Calculated properties

zinc-blende GaP (F-43m) by PW91 => calculated band gap 1.6 eV; vs observed: band gap 2.25 eV (zincblende, indirect)
MgSe2Zn (P3m1, trigonal) by DFT-LDA => bulk modulus 60 GPa
HfN3Ti2 (I4/mmm, tetragonal) by r2SCAN meta-GGA => bulk modulus 278 GPa
AsCTi2 (R-3m, rhombohedral) by MACE-MPA-0 (machine-learned potential) (remark: without LO-TO splitting) => highest zone-center phonon 517 cm⁻¹
B1 lanthanum monosulphide by PET-OMAD-S (machine-learned potential) => volume 25 Å³ per atom; vs observed: volume 24.24 Å³/atom (diffraction)
sodium indate (R-3m, rhombohedral), biaxially strained by +2.4% in the (0001) plane by DFT (PBEsol) => lattice constant a 3.317 Å, lattice constant c 16.14 Å, density 5.501 g/cm³, mean distance to the nearest neighbour 2.286 Å, shortest distance from O to its first shell of neighbours 2.226 Å, longest distance from O to its first shell of neighbours 2.467 Å; vs observed: unstrained NaInO2 (CsCl2I type, R-3m): a = 3.235, c = 16.35 Å
OsSb2 (Pnnm) by DFT (PBEsol) => electron effective mass 0.65 electron masses
C11b Ni2Ta, -1% uniaxial deformation along [110] by DFT (PBEsol) => mean transverse strain 0.240 %
L12 GeNi3 (Pm-3m, cubic), lattice parameters set to Ni3Si values by r2SCAN meta-GGA => magnetic moment 0.0 μB per atom
SiSn (P-6m2, hexagonal) by DFT (PBEsol) => elastic constant C44 27.37 GPa, Poisson's ratio (Hill average) 0.249, Vickers hardness (empirical estimate) 5.609 GPa, longitudinal speed of sound in a polycrystal 4.948 km/s, transverse speed of sound in a polycrystal 2.860 km/s, elastic Debye temperature 315.7 K
rocksalt strontium monosulfide, -1% uniaxial deformation along [001] by optB86b-vdW (remark: doubtful) => electron effective mass 0.41 electron masses
NiSbY (F-43m, cubic), under an applied pressure of 3 GPa by PET-MAD-S 1.6 (machine-learned potential) => mean lattice thermal conductivity at 300 K 8.691 W/(m K), mean lattice thermal conductivity at 300 K with a single isotope of each element 8.918 W/(m K); vs observed: NiSbY (F-43m) at ambient pressure: thermal conductivity 2.3 W/(m K) (300 K, lattice part)
CHfNTi (P3m1, trigonal) by DFT (PBEsol) => bulk modulus 235 GPa
rocksalt zirconium(III) nitride by optB88-vdW => volume 12 Å³ per atom; vs observed: volume 11.99 Å³/atom (diffraction)
Al2As2InP (P3m1, trigonal), -0.75% uniaxial deformation along [1-100] by DFT (PBEsol) (remark: without LO-TO splitting) => highest zone-center phonon 414 cm⁻¹
LuB2 (P6/mmm), on the lattice of MgB2 by DFT (PBEsol) => resistivity times mean free path, ρλ (in the basal plane) 8.015 10⁻¹⁶ Ω m², resistivity times mean free path, ρλ (along c) 10.65 10⁻¹⁶ Ω m²